Simulation summary

With GGA-PBEsol, we obtain for vacancy-ordered double perovskite cesium tellurium bromide a computed band gap of 1.91 eV. Experiment gives Cs2TeBr6 (Fm-3m) an optical gap of 2.68 eV (powder, UV-visible absorption).